Simulation summary

[GW (G0W0 from r2SCAN)] La₂B₈O₁₅ (P2/c, #13): calculated Eg^dir = 8.22 eV, calculated band-gap energy (incl. SOC) = 8.16 eV, calculated min. direct gap (incl. SOC) = 8.16 eV
[GW (G0W0 from HSE06)] Cu₂ZnSnTeSe₃ (Cm, #8): calculated Eg^dir = 0.77 eV
[G0W0 from HSE06] K₂CuGa₃Se₆ (C2/c, #15), on the r2SCAN+rVV10 structure: calculated Eg^dir = 3.07 eV
[GW (G0W0 from r2SCAN)] NbVF₆ (P-1, #2): calculated Eg^dir = 0.97 eV, calculated band-gap energy (incl. SOC) = 0.93 eV, magnitude of the valence-band-edge exchange splitting = 6.70 eV, quasiparticle renormalization factor Z at the VBM = 0.45, quasiparticle renormalization factor Z at the CBM = 0.44
[G0W0 from HSE06] Na₃VB₆O₁₃ (P2₁2₁2₁, #19), on the r2SCAN structure: calculated Eg^dir = 6.80 eV
[GW (G0W0 from r2SCAN)] ordered AgGaSe₁.₅S₀.₅ (C2, #5): calculated Eg^dir = 1.91 eV, calculated band-gap energy (incl. SOC) = 1.89 eV, calculated min. direct gap (incl. SOC) = 1.89 eV
[GW (G0W0 from r2SCAN)] TiFeIrAl (F-43m, #216): calculated Eg^dir = 0.60 eV, quasiparticle renormalization factor Z at the VBM = 0.72, calculated band-gap energy (incl. SOC) = 0.51 eV, calculated min. direct gap (incl. SOC) = 0.58 eV
[G0W0 from PBE] HoNiSb (F-43m), on the r2SCAN structure (remark: 4f levels left out): calculated Eg^dir = 1.34 eV
[G0W0 from HSE06] Ba₂V₄Te₃O₁₈ (C2/c, #15), on the r2SCAN structure: calculated Eg^dir = 5.08 eV
[HSE06] Rb₂Cu₃Br₈ (P-1, #2): calculated Eg^dir = 2.08 eV
[G0W0 from r2SCAN, plus r2SCAN's shift by spin-orbit coupling] CuP₂ (P2₁/c, #14), on the r2SCAN structure: calculated Eg^dir = 1.46 eV
[HSE06] SrFeF6 (R-3m): calculated Eg^dir = 1.03 eV
[GW (G0W0 from r2SCAN)] AgCoO₂ (P6₃/mmc, #194): calculated Eg^dir = 1.84 eV, calculated band-gap energy (incl. SOC) = 1.68 eV, calculated min. direct gap (incl. SOC) = 1.84 eV
[GW (G0W0 from r2SCAN)] RhSbS (P2₁3, #198): calculated Eg^dir = 1.64 eV, calculated band-gap energy (incl. SOC) = 1.29 eV, calculated min. direct gap (incl. SOC) = 1.58 eV
[G0W0 from HSE06] NaBa₂Cu₃S₅ (C2/m, #12), on the r2SCAN structure: calculated Eg^dir = 2.82 eV
[GW (G0W0 from r2SCAN)] LaCuOSe (P4/nmm, #129): calculated Eg^dir = 2.82 eV, calculated band-gap energy (incl. SOC) = 2.77 eV, calculated min. direct gap (incl. SOC) = 2.77 eV; vs lab value: band gap = 2.8 eV (direct), band gap = 2.8 eV (powder, diffuse reflectance absorption edge)